DFT results

formula  space group  system  expt.  functional  remark  result
CrTiHfN3  Imm2  +1% biaxial strain in the (001) plane  -  BLYP  -  magnetic moment 0.32 Bohr magnetons per atom
tetragonal ScGaB₂N₄  P-42m, tetragonal  -  -  PBEsol  -  minimum optical phonon frequency ω_min at the Γ point (imaginary modes negative) 206.2 cm-1; average ε∞ 7.024; direction-averaged n(0) 2.650; optical anisotropy Δn (ne − no) 0.275
cubic calcium hexaboride  Pm-3m, cubic  uniaxially strained by -0.75% along [001]  unstrained CaB6 (cubic hexaboride, Pm-3m): band gap = 1.15 eV (single crystal, ARPES combined with RIXS and x-ray absorption)  AM05  -  calculated bandgap 0.00 eV
antifluorite potassium telluride  -  applied [001]–[110] shear of +3.6%  -  PBEsol  -  calculated bandgap 1.83 eV
baddeleyite-type TaNO  -  uniaxially strained by -2.4% along [001]  unstrained TaNO (P21/c): volume = 10.66 Å³/atom (diffraction)  PET-OMAD-S (machine-learned potential)  -  atomic volume 10.4 A^3/atom
orthorhombic Ba₄AlFeNb₂O₁₂  Amm2, orthorhombic  uniaxially strained by +3% along [010]  -  CHGNet 0.3.0 (machine-learned potential)  doubtful  atomic volume 13.8 A^3/atom
orthorhombic BeIBr  Ima2, orthorhombic  -3.6% equibiaxial strain in (001), other strain components zero  -  r2SCAN+D3(BJ)  -  calculated lowest direct band-gap energy E_dir 4.815 eV
rhombohedral Sc₂Hf₃C₄B  R3m, rhombohedral  -  -  MACE-MPA-0 (machine-learned potential)  -  ΔHf -0.64 eV atom⁻¹
D022 TaGa₃  -  (001) plane strained biaxially by -1%  -  PBE  -  calculated bandgap 0.00 eV
orthorhombic SnSiO₄  Cmmm, orthorhombic  uniaxially strained by +0.5% along [100]  -  LDA  -  strain energy 0.300 meV per atom; σ (uniaxial, tension positive) 2.151 GPa
cubic ruthenium  Im-3m, cubic  -  -  PBEsol  doubtful: the cell is unstable against strain in DFT  elastic stiffness coefficient c11 63.08 GPa; elastic stiffness coefficient c12 441.1 GPa; elastic stiffness coefficient c44 198.2 GPa
HfSiO4  P2  -  HfSiO4 (amorphous): band gap = 6.0 eV  HSEsol  -  calculated bandgap 6.37 eV
monoclinic VBrCl  Cm, monoclinic  uniaxially strained by +0.5% along [100]  -  PBE+D3(BJ)  doubtful: the k-points may have missed a band edge, or a crossing of bands  calculated bandgap 1.23 eV
tetragonal LiAlSi₂N₄  I-4, tetragonal  -  -  PET-OMAD-S+D3(BJ) (machine-learned potential)  -  atomic volume 9.5 A^3/atom
hexagonal potassium antimonide  -  at a pressure of 4.5 GPa  K3Sb (hexagonal, P63/mmc): band gap = 1.1 eV (n-type photocathode)  HSE06  -  calculated bandgap 1.38 eV
bütschliite K₂CaC₂O₆  -  uniaxially strained by +3% along [1-100]  unstrained K2CaC2O6 (R-3m): volume = 13.80 Å³/atom (diffraction)  PBEsol+D3  -  atomic volume 13.4 A^3/atom